[DFT-LDA] InGaAlP3 [P3m1]: computed minimum direct band gap = 0.981 eV
[PBE0] AlSb [F-43m], +1% biaxial strain in the (001) plane: computed minimum direct band gap = 2.897 eV; vs observed: unstrained AlSb (F-43m): smallest direct gap 2.22 eV
[PBE0@PBE] antifluorite Rb2S [Fm-3m], +1.6% biaxial strain in the (001) plane, other dimensions held: computed minimum direct band gap = 4.060 eV
[GW (G0W0@PBE)] Na2O [Fm-3m], -1% uniaxial strain along [001]: computed minimum direct band gap = 3.695 eV
[DFT (PBEsol)] InAl2P2As [P3m1]: computed minimum direct band gap = 1.600 eV
[GW (G0W0@PBEsol)] zincblende BP [F-43m], -1.2% uniaxial strain parallel to [111]: computed minimum direct band gap = 4.167 eV; vs observed: BP (F-43m): smallest direct gap 4.25 eV (film, photo- and electroreflectance)
[GW (G0W0@PBE)] fluorite-type SrCl2 [Fm-3m], +1% biaxial strain in the (110) plane, other dimensions held: computed minimum direct band gap = 8.031 eV; vs observed: unstrained SrCl2 (Fm-3m): band gap 7.5 eV (Cl K and L2)
[hybrid DFT (HSE06)] zinc-blende AlAs [F-43m], at 4 GPa: computed minimum direct band gap = 3.249 eV; vs observed: AlAs (zincblende, F-43m) at ambient pressure: smallest direct gap 3.14 eV (300 K, transmission)
[HSE06@PBE] LiInO2 [I41/amd]: computed minimum direct band gap = 4.032 eV
[hybrid DFT (HSE06)] rhombohedral BaTiO3, at 7.5 GPa: computed minimum direct band gap = 3.443 eV; vs observed: BaTiO3 (P4mm) at ambient pressure: smallest direct gap 3.05 eV (298 K, optical absorption)
[SCAN] Ca2Si [Fm-3m]: computed minimum direct band gap = 0.799 eV; vs observed: Ca2Si (Pnma): band gap 0.9 eV (298 K)
[GW (G0W0@PBE)] zincblende BSb: computed minimum direct band gap = 3.283 eV
[HSE06@PBE] cubic SrF2, at 12 GPa: computed minimum direct band gap = 9.955 eV
[GW (G0W0@PBEsol)] half-Heusler ScPtSb [F-43m]: computed minimum direct band gap = 0.915 eV
[MS2] Al2BP3 [P3m1]: computed minimum direct band gap = 1.867 eV
[hybrid DFT (HSE06)] CaAl2Si2-type BaCd2As2: computed minimum direct band gap = 1.095 eV; vs observed: band gap 0.73 eV (powder, photoluminescence)